Simulation summary

At the r2SCAN meta-GGA level, Ga₂ZnSeSTe₂ (P1) (-3% biaxial strain in the (100) plane) (remark: without LO-TO splitting) shows a highest zone-center phonon of 334 cm-1.
According to MACE-MPA-0 (machine-learned potential), RuMn₃Sc₂Si₄ (C222) has a shear modulus (Hill average) of 64.47 GPa, a Young's modulus (Hill average) of 164.1 GPa, a highest zone-centre vibration of the computed cell of 429.2 cm⁻¹, an energy of mixing from ScMn2Si2 and ScRu2Si2 in the I4/mmm structure of 4.989 meV/atom, a Poisson's ratio (Hill average) of 0.273 and a longitudinal speed of sound in a polycrystal of 6.327 km/s.
According to GFN1-xTB (tight binding), 2H-Ag (+1% biaxial strain in the (11-20) plane) has a volume of 19.1 Å³/atom. Measurements on unstrained Ag (P63/mmc) find a volume of 17.81 Å³/atom (diffraction).
At the DFT (PBEsol) level, OsThH₆ (R3̄m) (+2% biaxial strain in the (10-10) plane) shows a volume of 8.5 Å³/atom.
According to r2SCAN meta-GGA, Zn₂CsRbP₂ (P3̄m1) has a lowest optical phonon at the zone centre (negative if imaginary) of 47.85 cm⁻¹.
At the DFT (PBEsol) level, PbHgCl₆ (R3̄) shows a formation energy of -0.64 eV/atom.
At the rVV10 level, GeSSe (P3m1) (remark: without LO-TO splitting) shows a highest zone-center phonon of 350 cm-1.
According to DFT (PBEsol), ZrLaBa₂O₆ (C2/m) (remark: without LO-TO splitting) has a highest zone-center phonon of 673 cm-1.
According to HSE06+BSE, RbN3 (I4/mcm) (on the lattice of KN3) has a binding energy of the lowest direct exciton of 2.851 eV and a refractive index at 589 nm with excitons of 1.747.
At the r2SCAN-L level, BaNaMg2In2 (P-3m1) (on the lattice of BaCaMg2In2) shows a density of states within about 0.2 eV of the Fermi level of 0.639 states/eV per atom.
At the MACE-MPA-0 (machine-learned potential) level, AuAgIr₂Lu₄C₂ (I4/mmm) shows a formation energy of -0.66 eV/atom.
At the r2SCAN+rVV10 level, TaFeO₄ (I4̄m2) shows a largest spin moment on one atom of 3.946 μB. As measured, TaFeO4 (P42/mnm) has an ordered moment of 2.96 μB (for Fe, 77 K).
At the r2SCAN meta-GGA level, Ag₂SrSe₂ (I4/mmm) shows a lowest optical phonon at the zone centre (negative if imaginary) of 40.96 cm⁻¹.
According to rev-vdW-DF2, LiO₈ (Cm) (at 3 GPa) has a density of states within about 0.2 eV of the Fermi level of 0.285 states/eV per atom.
At the DFT (PBEsol) level, SnSr₆S₈ (Fm3̄m) (on the lattice of Ca6SnS8) (remark: doubtful) shows a static dielectric constant of 10.2.
At the DFT (PBEsol) level, TiWS2Te2 (P-6m2) shows a calculated band gap of 0.00 eV.
According to optB86b-vdW, RhPdBaGe₂ (I4̄m2) (remark: doubtful: it relaxed to a cell whose proportions differ from the given one's by over 8%) has a density of states within about 0.2 eV of the Fermi level of 0.765 states/eV per atom.
According to DFT (PBEsol), Ti3TaIn2 (P-3m1) has a formation energy of -0.17 eV/atom.
According to HISS, FeSc (Pm3̄m) has a magnetic moment of 0.78 μB/atom.
According to rVV10, TaZrSeTe₃ (P3m1) (-0.5% biaxial strain in the (0001) plane) has a lowest optical phonon at the zone centre (negative if imaginary) of 23.72 cm⁻¹.
At the PBEsol+DMFT level, HfNbSn (I4/mmm) shows a largest lasting moment of a d shell in the paramagnet of 0.079 μB, a largest instantaneous moment of a d shell of 1.721 μB and a mass enhancement of the quasiparticles of 1.062.
According to DFT-LDA, BaAuIn3 (I4mm) has a density of states within about 0.2 eV of the Fermi level of 0.391 states/eV per atom.
At the r2SCAN+D3(BJ) level, B₂NP (P4̄m2) (+3% biaxial strain in the (110) plane) shows a calculated smallest direct gap of 1.528 eV.
At the LDA+U level, FeNaSe₃ (R3̄) shows a largest spin moment on one atom of 3.179 μB.
At the DFT-LDA level, AlIn₃SbAs₃ (Amm2) shows a volume of 27.5 Å³/atom.
According to DFT (PBEsol), ScCaSe₂ (R3̄m) has a resistivity times mean free path, ρλ (mean over directions) of 16.71 10⁻¹⁶ Ω m², a resistivity times mean free path, ρλ (in the basal plane) of 14.51 10⁻¹⁶ Ω m², a resistivity times mean free path, ρλ (along c) of 23.95 10⁻¹⁶ Ω m², a Poisson's ratio (Hill average) of 0.236, a longitudinal speed of sound in a polycrystal of 5.300 km/s and a transverse speed of sound in a polycrystal of 3.117 km/s.
At the HSE06 hybrid DFT level, InRbS₂ (I4/mcm) (remark: doubtful: it includes the strain energy of another functional's geometry) shows a formation energy of -1.01 eV/atom.
At the DFT-LDA level, Li₂NaN₉ (C2/m) (remark: doubtful: it includes the strain energy of another functional's geometry) shows a formation energy of -0.40 eV/atom.
At the HSE06 hybrid DFT level, MnGa2Se4 (I-4) (-1.2% biaxial strain in the (001) plane) shows a volume of 25.3 Å³/atom. Experimentally, unstrained MnGa2Se4 (I-4) has a volume of 24.76 Å³/atom (diffraction).
According to HSE06 hybrid DFT, KLiSO₄ (I4̄) has an electron effective mass of 0.63 m_e.
According to r2SCAN meta-GGA, scheelite-type CaMoO4 (I41/a) (+2% uniaxial strain along [001]) has an energy relative to the unstrained cell of 1.680 meV/atom and a uniaxial stress, positive in tension of 2.041 GPa.
At the MS1 level, BiCuMgK₃O₆ (C2) (remark: doubtful: it includes the strain energy of another functional's geometry) shows a formation energy of -1.42 eV/atom.